DFT results

We ran r²SCAN on NiCrO4 in Cmmm and found that its volume is 9.0 Å³/atom. As measured, NiCrO4 (Cmcm) has a volume of 11.51 Å³/atom (diffraction).
We ran r²SCAN on RbLiCl2 in Cmcm and found that its volume is 26.8 Å³/atom.